We ran MACE-MPA-0 (machine-learned potential) on Pt3NiGeSi3 [Pm] and found that its K$_0$ is 165 GPa.

We ran PBEsol on CoNi$_2$Cu intermetallic [C2/m] (under biaxial strain of -2% in the (001) plane) and found that its unit-cell edge length a is 7.990 angstrom, its b lattice parameter is 2.402 angstrom, its unit cell dimension c is 4.375 angstrom, its density ρ is 9.588 g/cc, its mean NN distance is 2.402 angstrom and its minimum distance from Ni to its nearest neighbors is 2.402 angstrom.

When KTlI$_2$ (potassium thallium iodide) [P-3m1] is calculated with PBE0, the computed lowest direct band-gap energy E$_{dir}$ is 4.446 eV.

We ran PBEsol on δ-AuSn [P63/mmc] and found that its V/N is 23 Å³/atom. Experiment gives it a volume of 22.35 Å³/atom (diffraction).

When Hg1 N1 Sb1 Zr1 [P3m1] (at the lattice parameters of HgTiNSb) is calculated with PBE, the mean NN distance is 2.272 angstrom and the average Zr-site bond length (first coordination sphere) is 1.897 angstrom.

We ran PET-MAD-S 1.6 (machine-learned potential) on Al1 As2 Ga2 Sb1 [P3m1] and found that its c$_{44}$ is 31.50 GPa, its Voigt-Reuss-Hill Poisson ratio ν$_{VRH}$ is 0.250, its Vickers hardness H$_V$ from an empirical formula is 5.251 GPa, its longitudinal sound speed in the polycrystalline material is 4.641 km/s, its polycrystalline shear wave velocity is 2.678 km/s and its Debye temperature from elastic wave velocities is 302.7 K.

When Co$_2$Cu$_2$Al intermetallic [I4/mmm] is calculated with PBE, the unit-cell edge length a is 2.830 angstrom, the unit cell dimension c is 14.54 angstrom, the density ρ is 7.753 g/cc and the mean NN distance is 2.464 angstrom.

We ran LDA on GaAlO$_3$ (gallium aluminum oxide) [Pmn2$_1$] (under biaxial strain of +1% in the (001) plane) and found that its computed lowest direct band-gap energy E$_{dir}$ is 2.436 eV. When GaAlO3 (alloy, R-3c) is measured, the band gap is 6.45 eV (film, XPS energy-loss onset).

We ran PET-OMat-S (machine-learned potential) on Cs2PtC2 [P-3m1] and found that its V/N is 30 Å³/atom. In the lab, Cs2PtC2 (P-3m1) shows a volume of 28.71 Å³/atom (diffraction).

We ran PBE on TaNbS$_5$ (tantalum niobium sulfide) [Amm2] (under 3 GPa) and found that its V/N is 24 Å³/atom.

We ran MACE-MPA-0+D3(BJ) (machine-learned potential) on BaPbTi2O6 [P4/mmm] (+2% biaxial strain in the (110) plane, other dimensions held) and found that its strain energy per atom is 12.94 meV per atom and its average in-plane stress (tensile positive) is 7.837 GPa.

We ran PBEsol+U on Cu2 H2 O1 S1 [Pm] and found that its conduction-band effective mass is 0.28 mₑ.

We ran PBEsol on WS$_2$ (tungsten sulfide) [P6$_3$/mmc] (+1% strain applied along the [11-20] axis) (remark: doubtful: it includes the strain energy of another functional's geometry) and found that its strain energy per atom is 1.841 meV per atom.

We ran MACE-MPA-0 (machine-learned potential) on Al4 Ge1 Hf1 O14 Si2 [Cm] and found that its formation energy from the elements is -2.9 eV/atom.

We ran SevenNet-l3i5 (machine-learned potential) on TiMo intermetallic [Cmmm] and found that its V/N is 16 Å³/atom.

When Ge2Sn3SiN8 [Pm] (+0.75% biaxial strain in the (100) plane) is calculated with r²SCAN, the V/N is 14 Å³/atom.